First-principles data

Compound & Symmetry & Case & Theory & Computed bandgap [eV] & observed \\
\hline
Sn$_2$HgMgP$_4$ & I$\bar{4}$ & - & vdW-DF-cx & 0.51 & - \\
Sr2PbSe3 & P-3m1 & - & HSE12s & 2.38 & - \\
monoclinic AsFCl2 & Cm & under 6 GPa & DD-RSH-CAM & 4.58 & - \\
K2HgSiS4 & I-42m & - & HSE06 hybrid DFT & 1.99 & - \\
Zn$_2$CdMgS$_4$ & P$\bar{4}$2m & biaxially strained by -2% in the (001) plane & DD-r2SCANH & 3.81 & - \\
Sc$_2$S$_3$ & R$\bar{3}$c & biaxially strained by -0.8% in the (11$\bar{2}$0) plane & DFT-LDA & 1.26 & Sc2S3 (Fddd): optical gap = 2.53 eV (at an unstated temperature, by diffuse reflectance, on a powder) \\
Al6 Ba2 Bi1 Sb1 & Amm2 & - & r2SCAN+SOC & 0.00 & - \\
AlHg$_2$AgSe$_2$S$_2$ & Cm & - & HISS & 1.34 & - \\
InAuLaCa & F$\bar{4}$3m & - & r2SCAN meta-GGA & 0.00 & - \\
Pd$_2$K$_4$TeSe$_3$ & Cm & - & DFT (PBEsol) & 0.73 & - \\
Ca2PdNiZn & Imm2 & at 10 GPa & r2SCAN meta-GGA & 0.00 & - \\
V3MoSi2 & Fmm2 & - & r2SCAN+SOC & 0.00 & - \\